Crystal, Space group, measured, Functional, Volume [Å³/atom]
tetragonal LaZnSnO, P4/nmm, -, DFT (PBEsol), 21
monoclinic TlCaB5O10, P21/c, -, DFT (r2SCAN), 10
monoclinic ordered SrSn0.5Ge1.5P3O12, Cm, -, DFT (PBEsol), 12
trigonal NaPbLaRh6B7N7Te12, P3, -, r²SCAN+rVV10, 20
orthorhombic tungstia, Amm2, WO3 (P21/c): volume = 13.24 Å³/atom (diffraction), DFT (LDA), 14
CsSc8ThGe2N6, Pmmn, -, DFT (r2SCAN), 17
monoclinic W10Ge10Si9, C2/m, -, DFT (r2SCAN), 15
triclinic La8Sc8SbAsSe12S8Br2, P1, -, DFT (r2SCAN), 25
tetragonal ordered BeGe0.5Si0.5N2, I-42m, -, DFT (r2SCAN), 9
hexagonal RbHf4N5, P63/mmc, -, DFT (r2SCAN), 13
tetragonal ordered Zr0.8Ti0.2N, I4/m, -, DFT (r2SCAN), 12
Heusler Co2HfSn, Fm-3m, volume = 15.03 Å³/atom (diffraction), DFT (r2SCAN), 15
rhombohedral LiMgScTeO6, R3, -, DFT (r2SCAN), 11
monoclinic Ag2HfO3, C2/m, -, r²SCANh, 15
Mg2Zr, P-3m1, -, DFT (r2SCAN), 23
rhombohedral cuprous hexafluoroantimonate, R-3, -, DFT (r2SCAN), 15
NaSrTaSiO6, F-43m, -, DFT (r2SCAN), 11
triclinic ordered Sr0.5Ca0.5SO4, P-1, -, hybrid DFT (HSE06), 14
orthorhombic Ni5Be4Si2, Immm, -, DFT (r2SCAN), 10
MgZr4O9, I-4, -, DFT (r2SCAN), 12
monoclinic CsHf25C20Sb10, C2/m, -, r²SCAN+rVV10, 18
SrRhAs, P213, -, DFT (r2SCAN), 23
rhombohedral magnesium gallium sulfide, R-3m, MgGa2S4 (C2/c): volume = 20.81 Å³/atom (diffraction), HSE06+D3, 20
cubic Zr5Cu16Zn3, P-43m, -, DFT (r2SCAN), 14
MgAl3SiO6(BO3), Pnma, -, DFT (r2SCAN), 11
orthorhombic Nb3WIr2Pt6, Pmm2, -, DFT (r2SCAN), 15
hexagonal Dy3Ni13B2, P6/mmm, -, DFT (r2SCAN), 12
tetragonal Ni6RuPt5, P4/mmm, -, DFT (r2SCAN), 13
orthorhombic InAlSiS4, I222, -, DFT (PBEsol), 24
tetragonal La2Nb2O7Br2, P42/m, -, DFT (r2SCAN), 17
tetragonal TlGa2AlAs4, I-4, -, DFT (r2SCAN), 24
triclinic Sr21B6N20, P1, -, DFT (r2SCAN), 18